Calculated properties

Task: estimate the r²SCAN result for scandium molybdenum nitride (ScMo2N4) (Pnnm, no. 58).
Answer: bulk modulus K 228 GPa

Task: estimate the r2SCAN+rVV10 result for Zr4Se7S (P3m1, no. 156).
Answer: bulk modulus K 34 GPa

Task: estimate the r²SCAN result for La3Al4 intermetallic (Cmcm, no. 63).
Answer: bulk modulus K 49 GPa

Task: estimate the r2SCAN+rVV10 result for RbLaSi2Te2O12 (C2).
Answer: bulk modulus K 78 GPa

Task: estimate the r²SCAN result for Ni3Cd2Al2 intermetallic (I4/mmm, no. 139).
Answer: bulk modulus K 122 GPa

Task: estimate the r2SCAN+rVV10 result for copper indium hafnium sulfide (CuInHfS4) (P4_122, no. 91).
Answer: bulk modulus K 88 GPa

Q: What does r²SCAN give for Al8NbMo3N16H8 (P6_3/mmc, no. 194)?
A: The bulk modulus K is 82 GPa.

Q: What does r²SCAN give for iridium platinum antimonide (Ir3PtSb4) (P6_3/mmc, no. 194)?
A: The bulk modulus K is 167 GPa.

Q: What does r²SCAN give for La2OSeF2 (P6_3/m, no. 176)?
A: The bulk modulus K is 81 GPa.

Q: What does r²SCAN give for InSiO2(AsO4) (C2)?
A: The bulk modulus K is 80 GPa.

Task: estimate the r2SCAN+rVV10 result for H4Si2C2OF2 (Imm2).
Answer: bulk modulus K 23 GPa

Task: estimate the PBEsol result for tantalum tungsten indium selenide (Ta4W4InSe) (I4mm, no. 107).
Answer: bulk modulus K 163 GPa

Q: What does r²SCAN give for Hf10Ga3PbSnC6 (P3m1, no. 156)?
A: The bulk modulus K is 137 GPa.

Q: What does r²SCAN give for zinc orthovanadate (Cmce, no. 64)?
A: The bulk modulus K is 131 GPa.
Experimentally, Zn3V2O8 (Cmce) has a bulk modulus of 115 GPa (powder, high-pressure XRD to 15 GPa).

Task: estimate the r²SCAN result for CaTi4Sn3O12 (I4mm).
Answer: bulk modulus K 85 GPa

Task: estimate the r²SCAN result for iridium germanide (IrGe4) (P3_121, no. 152).
Answer: bulk modulus K 123 GPa

Q: What does r²SCAN give for barium neodymium osmium silicide (BaNd4Os5Si15) (I4, no. 79)?
A: The bulk modulus K is 118 GPa.

Task: estimate the r²SCAN result for Lu3Mg2GaGe2O12 (I4_1/acd, no. 142).
Answer: bulk modulus K 164 GPa

Q: What does r2SCAN+rVV10 give for Mo3Se2S20 (P1, no. 1)?
A: The bulk modulus K is 19 GPa.

Task: estimate the PBEsol result for strontium yttrium silicide (SrY3Si4) (Pmmn, no. 59).
Answer: bulk modulus K 72 GPa

Q: What does r2SCAN+U give for nickel manganese vanadium oxide (Ni3Mn3V4O16) (R32, no. 155)?
A: The bulk modulus K is 119 GPa.

Q: What does r2SCAN+U give for titanium tantalum oxide (Ti22Ta2O49) (Pm, no. 6)?
A: The bulk modulus K is 197 GPa.

Q: What does r2SCAN+rVV10 give for gold (R-3m, no. 166)?
A: The bulk modulus K is 125 GPa.
Experiment gives Au (fcc, Fm-3m) a bulk modulus of 167 GPa (ultrasonic).

Q: What does r²SCAN give for Si3O6S (P2_1, no. 4)?
A: The bulk modulus K is 24 GPa.